DFT results

When YVO4 in I41/amd is calculated with TM, the theoretical E_g (direct) is 2.981 eV. When it is measured, the optical gap is 4.0 eV (absorption edge, approximate). When Rb2TlInO4 in P2/m is calculated with DFT-r2SCAN, the theoretical energy gap is 1.7 eV. When Cu2CdGeTe4 in I-42m is calculated with DFT-PBEsol, the elastic stiffness constant C44 is 29.17 GPa, the Poisson's ratio from the Hill-averaged bulk and shear moduli is 0.324, the longitudinal sound velocity v_l (polycrystalline) is 3.658 km/s, the transverse acoustic velocity v_T in polycrystalline form is 1.868 km/s and the Debye temperature from elastic constants is 205.2 K. When Hf2TiSe6 in R-3 is calculated with r²SCAN+D3(BJ), the volume per atom is 24 Å³ per atom. We ran CHGNet 0.3.0 (machine-learned potential) on ordered Sc0.5Al0.5N in R3m (ε_biax = -2% in the (11-20) plane) and found that its volume per atom is 12 Å³ per atom. We ran PET-OMAD-S (machine-learned potential) on HgZn4Te4S in I-4 and found that its elastic stiffness constant C44 is 29.57 GPa, its highest phonon frequency at q = 0 for the cell used in the calculation is 280.2 1/cm, its ΔH_mix relative to HgZn4S5 (I-4) and HgZn4Te5 (I-4) is 13.03 meV atom⁻¹, its Poisson's ratio from the Hill-averaged bulk and shear moduli is 0.315, its longitudinal sound velocity v_l (polycrystalline) is 3.572 km/s and its transverse acoustic velocity v_T in polycrystalline form is 1.856 km/s. We ran GW (G₀W₀@r²SCAN) on Sn2PbSiO8 in Imm2 and found that its theoretical energy gap is 2.0 eV. When ScAuGe in F-43m (-1.6% uniaxial strain along [111]) is calculated with DFT (LDA), the volume per atom is 19 Å³ per atom. Experiment gives unstrained ScAuGe (P63mc) a volume of 18.34 Å³/atom (diffraction). We ran rVV10 on ordered Nb0.25Ta0.75 in Immm (at a pressure of 8 GPa) and found that its average DOS within approximately ±0.2 eV of the Fermi level is 1.367 states/eV per atom and its average Fermi velocity is 4.453 10⁵ m/s. We ran PBEsol+D3(BJ) on Na2La2Se3S in Cm and found that its hole effective mass (harmonic mean over directions) is 0.929 m₀ and its ΔH_mix relative to NaLaSe2 (R-3m) and NaLaS2 (R-3m) is 2.825 meV atom⁻¹. We ran DFT-HSE06 on trigonal BaSi2 in P-3m1 (-1.5% biaxial strain in the (10-10) plane) (remark: without LO-TO splitting) and found that its highest optical phonon frequency at Γ is 425 1/cm. As measured, BaSi2 (orthorhombic, Pnma) has a highest zone-centre phonon of 486 cm⁻¹ (film, Raman microscopy). When HfZrSb in C2/c is calculated with SCAN, the theoretical energy gap is 0.0 eV.